DFT results

Formula  Symmetry  Method  Remark  Result  measured
Gd2CI  R-3m, #166  r2SCAN  -  highest magnetic moment on any atom 7.06 μ_B; magnetization 1.81 T; magnitude of the spin polarisation P at the Fermi energy 16 %; magnetic energy difference ΔE = E_other − EFM (lowest-energy other order) 8 meV per magnetic atom  -
U2W3Si4  P2_1/c, #14  r2SCAN  -  highest magnetic moment on any atom 1.92 μ_B; magnetization 0.34 T; magnitude of the spin polarisation P at the Fermi energy 28 %; magnetic energy difference ΔE = E_other − EFM (lowest-energy other order) 8 meV per magnetic atom  -
LaNi4Cd  P6_3mc, #186  r2SCAN  -  highest magnetic moment on any atom 0.50 μ_B; magnetization 0.15 T; magnitude of the spin polarisation P at the Fermi energy 61 %; magnetic energy difference ΔE = E_other − EFM (lowest-energy other order) 4 meV per magnetic atom  -
PaSiTe  Pmma, #51  r2SCAN  -  highest magnetic moment on any atom 0.70 μ_B; magnetization 0.09 T; magnitude of the spin polarisation P at the Fermi energy 31 %  -
CeHfN2  R-3m, #166  r2SCAN  the magnetic order is undecided  highest magnetic moment on any atom 0.29 μ_B; magnetization 0.00 T; magnitude of the spin polarisation P at the Fermi energy 0.0 %; magnetic energy difference ΔE = E_other − EFM (lowest-energy other order) -3 meV per magnetic atom  -
La3GdO6  P3m1, #156  r2SCAN  -  highest magnetic moment on any atom 6.85 μ_B; magnetization 0.00 T; magnetic energy difference ΔE = E_other − EFM (lowest-energy other order) -1 meV per magnetic atom  -
LuCo2B2C  I4/mmm, #139  r2SCAN  -  highest magnetic moment on any atom 0.95 μ_B; magnetization 0.00 T; magnitude of the spin polarisation P at the Fermi energy 0.0 %; magnetic energy difference ΔE = E_other − EFM (lowest-energy other order) -29 meV per magnetic atom  -
CeRh3B2  P6/mmm, #191  r2SCAN  -  highest magnetic moment on any atom 0.88 μ_B; magnetization 0.14 T; magnitude of the spin polarisation P at the Fermi energy 5 %; magnetic energy difference ΔE = E_other − EFM (lowest-energy other order) 0.0 meV per magnetic atom  ordered moment = 0.56 μB (CeCo3B2 type, for Ce, localized Ce 4f contribution only, polarized neutron diffraction), saturation moment per atom = 0.06667 μB (hexagonal, quoted from earlier experiments)